Simulation summary

LDA run on K2SeBr6 (space group Fm-3m), at 2 GPa finished: volume = 27 A^3/atom; vs observed: K2SeBr6 (Fm-3m) at ambient pressure: volume 30.91 Å³/atom (diffraction)
r2SCAN run on Cu2 In3 (space group No. 12), at 5 GPa finished: volume = 18 A^3/atom